{"formula": "Ba3SrSn2O6", "sg": "P-3m1, No. 164", "xc": "EV93", "mh* (harmonic average over directions) [mₑ]": 0.918}
{"formula": "LaInS2", "sg": "R-3m, No. 166", "case": "+3% biaxial strain in the (0001) plane", "xc": "GGA-PBEsol", "calculated bandgap [eV]": 1.29}
{"formula": "As4Se5", "sg": "P21/m, No. 11", "xc": "PET-OMat-S+D3(BJ) (machine-learned potential)", "lowest Γ-point phonon frequency excluding acoustic modes (imaginary reported as negative) [cm⁻¹]": 20.31}
{"formula": "Pt4RhCu5", "sg": "C2/m, No. 12", "xc": "r²SCAN", "mean distance between the rhodium site and the 12 closest atoms [Å]": 2.676}
{"formula": "Sr2P2O2Se3", "sg": "C2/m, No. 12", "xc": "r²SCAN", "remark": "doubtful", "me* [mₑ]": 0.32}
{"formula": "C24H16S2", "sg": "P21/c, No. 14", "case": "at 1 GPa", "xc": "HSE06+D3", "unit cell dimension a [Å]": 5.942, "lattice parameter b [Å]": 7.287, "c [Å]": 18.41, "crystallographic density Dx [g/cc]": 1.577, "⟨dNN⟩ [Å]": 1.201, "shortest center-to-vertex distance in the C coordination polyhedron [Å]": 1.082, "experiment": "C24H16S2 (P21/c): a = 6.148, b = 7.535 Å (single crystal, 293 K, single-crystal X-ray diffraction, on the paper's own axes)"}
{"formula": "ordered CBr0.5Cl0.5", "sg": "C2/c, No. 15", "xc": "rev-vdW-DF2", "me* [mₑ]": 0.63}
{"formula": "Mn4Co8Ge3Si", "sg": "R-3m, No. 166", "xc": "PET-OMat-S (machine-learned potential)", "bulk modulus [GPa]": 201}
{"formula": "Li2SrNb2O7", "sg": "I4/mmm", "case": "-0.5% biaxial strain in the (001) plane", "xc": "GW (G₀W₀@PBE)", "calculated bandgap [eV]": 3.03}
{"formula": "TaAu2", "sg": "Cmmm, No. 65", "xc": "r²SCAN", "electronic DOS in a window of about ±0.2 eV centered on the Fermi energy [states/eV per atom]": 0.914}
{"formula": "B1 yttrium(III) nitride", "case": "-1.5% biaxial strain in the (111) plane, other dimensions held", "xc": "evGW0@r²SCAN", "calculated bandgap [eV]": 0.79, "experiment": "unstrained YN (Fm-3m): band gap 1.5 eV"}
{"formula": "ordered InTe0.5Se0.5", "sg": "P-3m1, No. 164", "xc": "HSE06+D3(BJ)", "calculated smallest valence-to-conduction band gap at the same k-point [eV]": 0.919}
{"formula": "Mg2SnSiN4", "sg": "I-42m", "case": "at 1.5 GPa", "xc": "HSE", "cell volume per atom [Å³/atom]": 11.9}
{"formula": "Nb4Ru5Cu", "sg": "C2/m", "xc": "PET-MAD-S 1.6 (machine-learned potential)", "lowest Γ-point phonon frequency excluding acoustic modes (imaginary reported as negative) [cm⁻¹]": 59.74}
{"formula": "ZrMn4In", "sg": "F-43m, No. 216", "case": "spins tetrahedral", "xc": "HSE", "remark": "doubtful: it includes the strain energy of another functional's geometry", "E − E(FM start) [meV per Mn atom]": -30.88}
{"formula": "TlGaSeTe", "sg": "P-6m2, No. 187", "xc": "MACE-MPA-0+D3(BJ) (machine-learned potential)", "heat of formation [eV per atom]": -0.25}
{"formula": "Mn2Ir2Co2GaSi", "sg": "P-4m2, No. 115", "case": "+0.75% biaxial strain in the (001) plane", "xc": "GGA-PBEsol", "strain component in the direction normal to (001) [%]": -1.028}
{"formula": "Ba2CuOsO6", "sg": "I4/m, No. 87", "case": "-4.5% biaxial strain in the (001) plane, other dimensions held", "xc": "GGA-PBEsol", "electronic DOS in a window of about ±0.2 eV centered on the Fermi energy [states/eV per atom]": 0.622, "near-EF spin polarization [%]": 50.03, "highest spin magnetic moment among all atomic sites [Bohr magnetons]": 0.508, "mean in-plane stress (negative in compression) [GPa]": -17.14}
{"formula": "dinickel germanide", "sg": "P-62m, No. 189", "xc": "MACE-MPA-0 (machine-learned potential)", "remark": "doubtful: it relaxed to a cell whose proportions differ from the given one's by over 8%", "C44 [GPa]": 83.55, "isotropic Poisson ratio (VRH)": 0.339, "polycrystalline P-wave velocity [km/s]": 5.419, "polycrystalline shear wave velocity [km/s]": 2.675, "Debye temperature derived from elastic moduli [K]": 391.3}
{"formula": "CsLaTa2O6", "sg": "Fm-3m", "xc": "GGA-PBEsol", "bulk modulus [GPa]": 204}
{"formula": "Mo5Ir", "sg": "Amm2, No. 38", "xc": "HSE", "electronic DOS in a window of about ±0.2 eV centered on the Fermi energy [states/eV per atom]": 0.775}
{"formula": "SrFe2Ga5", "sg": "Immm", "xc": "GGA-PBEsol", "heat of formation [eV per atom]": -0.22}
{"formula": "stannite copper cadmium germanium selenide", "sg": "I-42m, No. 121", "case": "-1.2% uniaxial strain along [110]", "xc": "GGA-PBEsol", "E_strain [meV atom⁻¹]": 0.802, "σ (uniaxial, tension positive) [GPa]": -0.817}
{"formula": "RbTiBr3", "sg": "P63/mmc", "xc": "r²SCAN+SOC", "electronic DOS in a window of about ±0.2 eV centered on the Fermi energy [states/eV per atom]": 0.555, "highest spin magnetic moment among all atomic sites [Bohr magnetons]": 1.108, "largest magnitude of the atomic orbital moment μL [Bohr magnetons]": 0.012}